First-principles data

formula  symmetry  system  theory  remark  result  expt.
orthorhombic niobium molybdenum nitride (Nb3MoN4)  Pmm2  uniaxial [010] strain of +4.5%  WC  -  density of states within about 0.2 eV of the Fermi level 0.315 states/eV per atom  -
orthorhombic ordered CrW0.5Mo0.5N2  Pmm2  ε_biax = +1.5% in the (001) plane  WC  -  net moment 0.25 μB per atom  -
rhombohedral Cs2FI  R-3m  -  revPBE+D3(BJ)  -  hole mass (harmonic mean over directions) 1.535 m_e  -
orthorhombic zirconium tungsten molybdenum sulfide (ZrWMo2S8)  Pmm2  -  PBE+D3(BJ)  -  theoretical band gap 0.00 eV  -
orthorhombic intermetallic Fe2Ga  Cmmm  -  PBE  doubtful: it includes the strain energy of another functional's geometry  energy of formation 0.04 eV per atom  -
monoclinic tungsten iridium oxide (WIr3O8)  P2/m  -  PET-OMat-S (machine-learned potential)  -  lowest optical phonon at the zone centre (negative if imaginary) 97.98 cm⁻¹  -
tetragonal ordered Hf0.5Ti0.5N  P4/mmm  -  PBEsol  -  lattice constant a 3.096 Å; lattice constant c 4.361 Å; density 10.11 g/cm³; mean distance to the nearest neighbour 2.181 Å; shortest distance from Ti to its first shell of neighbours 2.181 Å; longest distance from Ti to its first shell of neighbours 2.189 Å  -
Pb  Im-3m  -  rVV10  -  volume 32.3 Å³ per atom  Pb (Fm-3m): volume = 30.32 Å³/atom (diffraction)